Calculations on monoclinic C$_2$H$_6$Zn [P2$_1$/c, #14] (under 1 GPa pressure) with HSE06+D3 (remark: without LO-TO splitting) yield a highest zone-center phonon of 3136 cm-1.
With DFT (PBEsol), we obtain for CsAgMgTe2 [I-4m2] (remark: without LO-TO splitting) a highest zone-center phonon of 253 cm-1.
Experiment gives Ga (Cmce) at ambient pressure a highest zone-centre phonon of 246 cm⁻¹ (Raman scattering). With DFT (PBEsol), we obtain for Ga [R-3m] (at 2 GPa) (remark: without LO-TO splitting) a highest zone-center phonon of 295 cm-1.
With MACE-MPA-0 (machine-learned potential), we obtain for trigonal Ba$_2$AgAu intermetallic [P3m1, #156] (remark: without LO-TO splitting) a highest zone-center phonon of 90 cm-1.
With hybrid DFT (HSE06), we obtain for c-zirconium(IV) nitride ((001) biaxial strain, ε = +2%) (remark: without LO-TO splitting) a highest zone-center phonon of 684 cm-1.
With DFT (PBEsol), we obtain for tetragonal niobium zinc silicide NbZn$_2$Si [P4/mmm, #123] (remark: without LO-TO splitting) a highest zone-center phonon of 316 cm-1.
With DFT (PBEsol), we obtain for Ti2Ni3Al [P4/mmm] (on the lattice of Ti2Ru3Al) (remark: without LO-TO splitting) a highest zone-center phonon of 280 cm-1.
With DFT (r2SCAN), we obtain for monoclinic Ag$_3$GaP$_2$O$_8$ [C2/m, #12] (remark: without LO-TO splitting) a highest zone-center phonon of 1115 cm-1.